With GGA-PBEsol, we obtain for Ti2TaMoCu2 in P4mm a density of states within about 0.2 eV of the Fermi energy of 0.759 states/eV per atom.
Calculations on Na2Zn3Cd5P2As4 in Fmm2 with SevenNet-0 (machine-learned potential) yield a heat of formation of -0.16 eV per atom.
With HISS, we obtain for CrNb2CN2 in I4/mmm a total magnetic moment per atom of 0.35 μB/atom.
With r²SCAN, we obtain for CdPb4S4Se in R3m (+2.25% uniaxial strain along [11-20], other dimensions held) (remark: doubtful) an electron effective mass m* of 0.19 m0.
With rev-vdW-DF2, we obtain for CN2OSe2 in P212121 (remark: doubtful) a directionally averaged hole effective mass (harmonic mean) of 3.109 m0.
With LDA, we obtain for Ca2MgRh2 in Immm (remark: doubtful: it includes the strain energy of another functional's geometry) a heat of formation of -0.41 eV per atom.
Calculations on tetragonal KNbO3 (-2% biaxial strain in the (110) plane) with PET-OMAD-S+D3(BJ) (machine-learned potential) (remark: doubtful) yield an atomic volume of 12.2 A^3/atom. Measurements on unstrained KNbO3 (P4mm) find a volume of 12.98 Å³/atom (diffraction).
With PBEsol+DMFT, we obtain for V2CSb in P63/mmc (on the lattice of Ti2CSb) a maximum long-time d-shell magnetic moment in the paramagnetic phase of 0.287 μB, a maximum instantaneous local moment of a d shell of 1.849 μB and a mass enhancement m*/m of 1.283.
Calculations on GaAlSe2 in P-6m2 with PET-OMAD-S+D3(BJ) (machine-learned potential) yield a heat of formation of -0.56 eV per atom.
With mTASK, we obtain for Mg2SnSiAs4 in I-4 (+1% biaxial strain in the (100) plane) a median energy of optical transitions of 5.396 eV.
Calculations on Sn2CdO3 in P21/m with B3PW91 (remark: doubtful) yield a computed Eg of 0.91 eV.
With r²SCAN, we obtain for CoCuO4 in I41md (at 12 GPa) a density of states within about 0.4 eV of the Fermi energy of 0.489 states/eV per atom, a spin polarisation in the vicinity of the Fermi level of -39.68 % and a largest local spin magnetic moment μ_spin of 0.877 μB.
Calculations on Nb3Si2 in P4/mbm (+1.6% biaxial strain in the (100) plane) with GGA-PBEsol yield an atomic volume of 15.9 A^3/atom.
With GGA-PBEsol, we obtain for SrFeN2 in Cmce (+2.25% biaxial strain in the (100) plane) an atomic volume of 14.0 A^3/atom.
Calculations on Zn3CdHg2S6 in P1 with GGA-PBEsol yield a Debye temperature from elastic constants of 244.4 K.
Calculations on YAlO3 in R-3c with AM05 yield an atomic volume of 10.1 A^3/atom. Experiment gives YAlO3 (P63/mmc) a volume of 12.34 Å³/atom (diffraction).
With GGA-PBEsol, we obtain for Ga2Al4N5P in P3m1 an atomic volume of 12.0 A^3/atom.
Calculations on Nb5Si3 in P63/mcm with r²SCAN yield a density of states within about 0.4 eV of the Fermi energy of 0.643 states/eV per atom.
Calculations on wurtzite CdO (started as wurtzite) with r²SCAN yield a Voigt–Reuss–Hill shear modulus of 15.50 GPa, an isotropic Young's modulus in the Voigt–Reuss–Hill (VRH) scheme of 44.24 GPa, an elastic tensor component C11 of 141.4 GPa, an elastic tensor component C12 of 109.6 GPa and an elastic tensor component C13 of 93.61 GPa.
With rVV10, we obtain for C12H10P2Te2 in P1 (at 6 GPa) a computed Eg of 0.24 eV.
Calculations on AuCuGaAl in F-43m with HSEsol+SOC yield a lowest zone-center optical phonon frequency (negative if imaginary) of 73.56 1/cm.
With r²SCAN+SOC, we obtain for L12 Fe3Pt in Pm-3m a total magnetic moment per atom of 2.33 μB/atom. Experiment gives it a saturation moment per atom of 2.2 μB (Cu3Au (L1_2) type, ordered, extrapolated to 0 K, magnetization).
With rev-vdW-DF2, we obtain for W3ZrS6Te2 in Imm2 (remark: doubtful: it includes the strain energy of another functional's geometry) a heat of formation of -0.86 eV per atom.
With SevenNet-l3i5 (machine-learned potential), we obtain for MnCo3Al2 in P4/mmm an elastic tensor component C44 of 102.0 GPa, a Poisson's ratio (Voigt–Reuss–Hill average) of 0.356, a longitudinal acoustic velocity (polycrystalline average) of 6.772 km s⁻¹, a transverse sound velocity vt of the polycrystalline aggregate of 3.203 km s⁻¹ and a Debye temperature from elastic constants of 474.6 K.
Calculations on Ta3NbMo2 in I4/mmm (+0.5% biaxial strain in the (001) plane) with AM05 yield a density of states within about 0.4 eV of the Fermi energy of 1.012 states/eV per atom.
With HSE, we obtain for PbGeS2O8 in R-3m a heat of formation of -1.37 eV per atom.
Calculations on K5CuO2Te in P4/mmm with r²SCAN yield a Voigt–Reuss–Hill shear modulus of 11.54 GPa, an isotropic Young's modulus in the Voigt–Reuss–Hill (VRH) scheme of 30.06 GPa, an elastic tensor component C11 of 46.64 GPa, an elastic tensor component C12 of 9.60 GPa and an elastic tensor component C13 of 16.42 GPa.
With LDA, we obtain for H2Ca2O3 in P-3m1 (+1.6% uniaxial strain along [11-20]) (remark: doubtful) a directionally averaged hole effective mass (harmonic mean) of 1.383 m0.
With MACE-MPA-0 (machine-learned potential), we obtain for MoCuCo in P21/m an atomic volume of 12.5 A^3/atom.
With EAM (force field), we obtain for CoCu in P-3m1 (remark: without LO-TO splitting) a maximum zone-center phonon frequency (no LO-TO splitting) of 304 1/cm.
Calculations on Mn3CoPt4 in C2/m with GGA-PBEsol (remark: not the ground state) yield a density of states within about 0.2 eV of the Fermi energy of 0.930 states/eV per atom, a spin polarisation in the vicinity of the Fermi level of 27.45 % and a largest local spin magnetic moment μ_spin of 3.534 μB.
Calculations on Pb4CdSeTe4 in I4/mmm with SCAN+rVV10 yield an atomic volume of 32.0 A^3/atom.